Computed values

formula	symmetry	system	theory	remark	result	measured
NbVW	P3̄m1	-	HISS	doubtful: it relaxed to a cell whose proportions differ from the given one's by over 8%	N(E) within ~0.2 eV of E_F 0.765 states/eV per atom	-
LuN₆Y₅	C2/m	-	PET-MAD-S 1.6 (machine-learned potential)	-	lowest optical phonon frequency at Γ (imaginary shown as negative) 118.8 cm-1; κ_l,avg (300 K) 11.17 W/m-K; mean phonon thermal conductivity κ_ph at 300 K, excluding phonon-isotope scattering 11.17 W/m-K	-
RaBa2Se3	P-3m1	-	PET-MAD-S 1.6 (machine-learned potential)	-	mean atomic volume 37.6 A^3/atom	-
Ga2Se2Te	I41md	-1.5% biaxial strain in the (110) plane	PET-MAD-S 1.6 (machine-learned potential)	-	mean atomic volume 28.4 A^3/atom	unstrained Ga2Se2Te (I41md): volume 28.26 Å³/atom (diffraction)
AuMg₃Pt₂	P4/mmm	under an applied pressure of 3 GPa	PBEsol	-	mean atomic volume 15.6 A^3/atom	-
CsPbSb	R3m	-	HSE06	doubtful: it includes the strain energy of another functional's geometry	formation energy -0.35 eV per atom	-
BiIn	P4/nmm	[100]–[001] shear strain: +0.75%	PBEsol	-	lowest optical phonon frequency at Γ (imaginary shown as negative) 40.11 cm-1	-
Ag₂GeO₃	Cc	-	HSE06	-	calculated energy gap 1.87 eV	Ag2GeO3 (phase not stated): band gap 1.8 eV